Crystal; Case; Theory; Result; measured
monoclinic gallium sesquisulfide; substitutional Br impurity at the S site (Br_S) (site 3 of 3), 1 out of 18; PBE+D3(BJ); "computed largest gap near EF 1.219 eV; computed E_gap (HOMO-LUMO) 0.000 eV"; undoped Ga2S3 (monoclinic, Cc): band gap 3.05 eV (single crystal, 300 K, thermoreflectance)
(10-10)-oriented hexagonal close-packed aluminium surface; thickness t = 9.8 Å; r²SCAN; E_vac − EF 4.15 eV; Al (α-Al, fcc, Fm-3m): work function 4.28 eV